orthorhombic Al<sub>2</sub>La<sub>2</sub>Sc (No. 65) / PBEsol / longitudinal speed of sound in a polycrystal: 4.145 km/s / transverse speed of sound in a polycrystal: 2.399 km/s / elastic Debye temperature: 267.5 K
Ca2IrRhN2 (Pmmm), on the lattice of Sr2IrRhN2 / PBEsol / density of states within about 0.2 eV of the Fermi level: 0.357 states/eV per atom
tetragonal AuO<sub>2</sub>Rb<sub>5</sub>Te (No. 123) / HISS / mean electron effective mass: 0.89 electron masses
tetragonal BCaPt<sub>3</sub> (No. 99) / HSE06 / density of states within about 0.2 eV of the Fermi level: 0.269 states/eV per atom
Ruddlesden-Popper distrontium titanate / r²SCAN / lattice constant a: 3.889 Å / lattice constant c: 12.59 Å / density: 5.011 g/cm³ / mean distance to the nearest neighbour: 2.109 Å / shortest distance from Ti to its first shell of neighbours: 1.944 Å / longest distance from Ti to its first shell of neighbours: 1.987 Å [observed: a = 3.885, c = 12.59 Å (powder diffraction), density 4.7 g/cm³]
triclinic Ga<sub>2</sub>MgSSeTe<sub>2</sub> (No. 1) / RS-DDH / theoretical band gap: 2.48 eV
8H-ZnS (P63mc), -3.6% biaxial strain in the (10-10) plane / r²SCAN+D3(BJ) / energy relative to the unstrained cell: 22.91 meV/atom / mean in-plane stress, positive in tension: -5.367 GPa
Y2SSe2 (Immm), -3% biaxial strain in the (100) plane / r²SCAN / energy relative to the unstrained cell: 21.93 meV/atom / mean in-plane stress, positive in tension: -4.429 GPa